Simulation summary

When CsTe2O6 in R-3m is calculated with GW (G0W0 from r²SCAN), the computed VBM–CBM gap is 1.7 eV. In the lab, CsTe2O6 (R-3m) shows a band gap of 1.36 eV (powder, diffuse reflectance). We ran HSE on Fe3H6KO14S2 in R-3m and found that its computed VBM–CBM gap is 3.3 eV. We ran HSE on Ba2Mn2O5 in Pbam and found that its computed VBM–CBM gap is 3.0 eV. We ran HSE on Cu2SeTe2 in P-1 and found that its computed VBM–CBM gap is 0.0 eV.